First-principles data

PBE run on tetragonal Ag4GeS4 [I-4, No. 82] finished: atomic volume = 21.1 A^3/atom
r2SCAN+U run on orthorhombic MnThO3 [Pnma, No. 62] finished: atomic volume = 13.2 A^3/atom
HSEsol run on LuCuS2 [P3m1] finished: atomic volume = 19.2 A^3/atom [observed: LuCuS2 (Pnma): volume 20.06 Å³/atom (diffraction)]
r2SCAN run on hexagonal Zr2Ni12P7 [P-6, No. 174] finished: atomic volume = 11.8 A^3/atom [observed: volume 11.93 Å³/atom (diffraction)]
r2SCAN run on trigonal SrCa3Si2O8 [P-3m1, No. 164] finished: atomic volume = 14.5 A^3/atom
r2SCAN run on tetragonal Ba3Y2O6 [I4/mmm, No. 139] finished: atomic volume = 18.7 A^3/atom
r2SCAN+rVV10 run on trigonal LiZrSe2Cl [P-3m1, No. 164] finished: atomic volume = 23.4 A^3/atom
HSE06 run on orthorhombic Tl3TaO4 [Imm2, No. 44] finished: atomic volume = 22.7 A^3/atom
r2SCAN+rVV10 run on BaMgHgAs2 [P3m1] finished: atomic volume = 26.9 A^3/atom
r2SCAN+rVV10 run on rhombohedral NaZn2GaSe4 [R-3m, No. 166] finished: atomic volume = 21.9 A^3/atom
r2SCAN+U run on Mn4AsCl5 [Cmmm] finished: atomic volume = 22.0 A^3/atom
r2SCAN run on cubic Na6MgF8 [Fm-3m, No. 225] finished: atomic volume = 12.8 A^3/atom
PBE run on cubic Ta4Os7Si6 [Im-3m, No. 229] finished: atomic volume = 14.8 A^3/atom
r2SCAN run on orthorhombic LaMgFeH5 [Imm2, No. 44] finished: atomic volume = 10.4 A^3/atom
r2SCAN run on monoclinic Lu2Si2O7 [C2/m, No. 12] finished: atomic volume = 12.5 A^3/atom [observed: volume 12.51 Å³/atom (293 K, diffraction)]
r2SCAN+rVV10 run on tetragonal Na5Ag2Cl7 [I4/mmm, No. 139] finished: atomic volume = 21.3 A^3/atom
PBE run on NpMn2Ge2 [I4/mmm] finished: atomic volume = 16.8 A^3/atom
r2SCAN run on rhombohedral Ni2Sb3Te [R-3, No. 148] finished: atomic volume = 20.8 A^3/atom
PBE run on cubic Fe3Co4Be [Im-3m, No. 229] finished: atomic volume = 10.9 A^3/atom
r2SCAN run on orthorhombic Be2SiON2 [Pmc21, No. 26] finished: atomic volume = 7.9 A^3/atom
r2SCAN run on BaRe2Ir4P2 [P4/mmm] finished: atomic volume = 17.3 A^3/atom
r2SCAN run on rhombohedral BaCdS2 [R-3m, No. 166] finished: atomic volume = 25.9 A^3/atom [observed: BaCdS2 (Pnma): volume 26.38 Å³/atom (diffraction)]
r2SCAN run on tetragonal CeNiGeN [P4/nmm, No. 129] finished: atomic volume = 15.3 A^3/atom
r2SCAN run on La3O3(BO3) [Amm2] finished: atomic volume = 15.9 A^3/atom